Simulation summary

| formula | space group | system | method | remark | result | measured |
|---|---|---|---|---|---|---|
| RuCoNiSi6 | P3m1 | -0.75% uniaxial strain along [0001] | GGA-PBE | - | mean transverse strain ε_trans 0.260 % | - |
| TiNb3Co8 | P-4m2 | - | PBE+rVV10L | doubtful: it includes the strain energy of another functional's geometry | ΔEf -0.20 eV per atom | - |
| ordered Cd0.8Hg0.2S | Cm | - | GGA-PBEsol | - | ΔEf -0.53 eV per atom | - |
| boron nitride | P-6m2 | (0001) in-plane biaxial strain of -1.6% | GFN1-xTB (tight binding) | - | V/N 9.0 A^3/atom | unstrained BN (F-43m): volume = 5.91 Å³/atom (diffraction) |